- Be1 C1 Mg1 (P4/nmm): HSE06 calculated band gap 2.18 eV
- Co3 N1 Pt1 (P6₃/mmc): r2SCAN bulk modulus 213 GPa
- B5 Bi1 Hf3 (P-6m2): PBEsol energy of formation -0.91 eV per atom
- Cu3 La1 (Immm): r²SCAN+rVV10 density 8.03 g/cm³, energy above competing phases 39 meV/atom, cohesive energy 4.27 eV/atom, states at Fermi level 0.70 per eV per atom
- Cl5 Cs3 Cu2 (Pnma): r2SCAN volume 32.1 Å³ per atom [experiment: volume 31.67 Å³/atom (diffraction)]
- La2 Se1 Sn1 (R-3m): r2SCAN energy of formation -1.57 eV per atom
- Hf2 Mg1 N4 Ta1 (P4/mmm): r2SCAN energy of formation -1.59 eV per atom
- Hg1 Mg1 S1 Se1 (R3m): HSE06 calculated least direct gap 1.24 eV
- Ir2 Ru3 V1 (P1): r2SCAN density 15.02 g/cm³, energy above competing phases -3 meV/atom, cohesive energy 6.60 eV/atom, states at Fermi level 0.61 per eV per atom
- Ba2 Na1 S4 Si1 Sr2 (P-42m): r2SCAN volume 29.6 Å³ per atom
- Al1 In1 N4 Sn1 Zn1 (Pc): DD-RSH-CAM with spin-orbit coupling calculated excess of the least direct gap over the band gap by DD-RSH-CAM 0.00 eV
- Fe2 Ge1 Sc1 Si1 Zr1(001) surface (Pmma): r2SCAN work function 2.78 eV
- Y4Ga2O9 (C2/m): HSE06 net moment 0.00 μB per atom
- Cu6 Ga6 Th1 (Immm): PBEsol shear modulus 66 GPa, Young's modulus 169 GPa
- La2 O1 Te2 (Pmmn): r2SCAN density 6.32 g/cm³, energy above competing phases 28 meV/atom, cohesive energy 5.61 eV/atom
- GdFeO3-type lanthanum vanadite, neutral Vac_O, in the oxygen-rich limit: r²SCAN+U defect formation energy 6.20 eV